Simulation summary

Formula & Space group & Case & Theory & Remark & Result & measured \\
\hline
Ga3AlNSb3 & Pmm2 & - & GGA-PBEsol & - & formation enthalpy -0.01 eV per atom & - \\
InGa2TeSe2 & P3m1 & at a pressure of 0.5 GPa & HSE06+D3 & - & lattice parameter along the a axis 3.941 Å; lattice parameter c 24.89 Å; ρ 5.354 g/cm³; average distance from each atom to its closest neighbor 2.562 Å; minimum first-shell coordination distance d_min of Se 2.511 Å; longest Se–X distance (X = first-shell neighbor) 2.615 Å & - \\
BaPdRhGe2 & F222 & - & r²SCAN & - & lattice parameter along the a axis 6.298 Å; b lattice parameter 11.93 Å; lattice parameter c 17.57 Å; ρ 7.423 g/cm³; average distance from each atom to its closest neighbor 2.643 Å; minimum first-shell coordination distance d_min of Pd 2.478 Å & - \\
Ge6SSe4Te & Cm & - & PET-OMAD-S (machine-learned potential) & - & VRH shear modulus G 26.24 GPa; isotropic Young's modulus in the Voigt–Reuss–Hill (VRH) scheme 65.34 GPa; Poisson's ratio from the Hill-averaged bulk and shear moduli 0.245; isotropic aggregate VP 3.718 km s⁻¹; transverse wave speed cT in a polycrystalline solid 2.160 km s⁻¹; θD from elastic constants 253.0 K & - \\
ordered Hg0.375Zn0.625S0.875Se0.125 & P3m1 & - & PET-MAD-S 1.6 (machine-learned potential) & - & C44 19.61 GPa; Poisson's ratio from the Hill-averaged bulk and shear moduli 0.340; isotropic aggregate VP 4.074 km s⁻¹; transverse wave speed cT in a polycrystalline solid 2.007 km s⁻¹; θD from elastic constants 238.5 K & - \\
ordered ZrS0.2Se1.8 & P3m1 & -3% equibiaxial strain in (0001), other strain components zero & HSE06+D3 & - & calculated band gap 0.49 eV & - \\
La2AsBi & P4/mmm & at the lattice parameters of Y2AsBi & MS1 & - & density of electronic states g(E) within roughly 0.2 eV on either side of the Fermi level 0.114 states/eV per atom & - \\
Ti2PtCuAl2 & P-6m2 & uniaxial strain ε = -0.8% along [1-100] & HSE & - & volume 14.9 Å³/atom & - \\
In5AsSb4 & R3m & - & PET-MAD-S 1.6 (machine-learned potential) & without LO-TO splitting & highest phonon wavenumber at q = 0 (without LO–TO splitting) 210 1/cm & - \\
Pt4Ag3 & I4/mmm & - & HSE & doubtful: it includes the strain energy of another functional's geometry & formation enthalpy 0.01 eV per atom & - \\
Fe5Co2Ni & P42/mmc & - & MEAM (force field) & - & bulk modulus B 198 GPa & - \\
AgSbS16F6 & C2/c & - & r²SCAN+D3(BJ) & - & volume 21.4 Å³/atom & volume = 21.92 Å³/atom (diffraction) \\